Computed values

PW91 gives Ga₃AlAs₄ in Pc (remark: doubtful: it includes the strain energy of another functional's geometry) a ΔE_f of -0.40 eV per atom.
DFT-PBEsol predicts that GeV₄C₄Sn in P3m1 has a ΔE_f of 0.25 eV per atom.
DFT-PBE gives CoFe₇N₂ in P4/mmm a V/N of 10.8 Å^3/atom.
revPBE+D3 gives MgTe in P6₃mc a CBM effective mass of 0.18 m₀.
r²SCAN+rVV10 gives IrCu in P4/mmm a N(E) within ~0.2 eV of E_F of 1.466 states/eV per atom and an average band velocity magnitude at E_F of 3.514 10⁵ m/s.
DFT (r2SCAN) gives Au3In in P-6m2 a N(E) within ~0.2 eV of E_F of 0.242 states/eV per atom.
DFT-PBE predicts that Mn₂Co₄GeSb in R3̄m has a N(E) within ~0.2 eV of E_F of 0.356 states/eV per atom, a spin polarization around the Fermi energy of 36.14 % and a maximum atom-resolved spin moment of 3.100 μB.
DFT (r2SCAN) gives BaSrHf₂O₆ in Pmm2 (+2% (100) biaxial strain) an elastic strain energy of 13.08 meV/atom and a mean in-plane normal stress in the tension-positive convention of 6.814 GPa.
DFT-PBEsol predicts that diamond-cubic Ge in Fd-3m has a compression modulus of 67 GPa. In experiments on it, the bulk modulus is 77 GPa (diamond cubic).
PBE0@PBE predicts that orthorhombic PbCl₂ (+0.75% (010) biaxial strain) has a theoretical direct band gap of 5.727 eV. When PbCl2 (Pnma) is measured, the band gap is 4.86 eV (probably a direct gap, at an unstated temperature, from optical spectra, on microcrystals embedded in NaCl).
PET-OMAD-S (machine-learned potential) predicts that Al4Hf3C6 in R-3m (-0.75% biaxial strain in the (0001) plane) has a V/N of 11.7 Å^3/atom.
AM05 gives a two-dimensional crystal of Nb₄SiS₄ a theoretical band gap of 0.00 eV.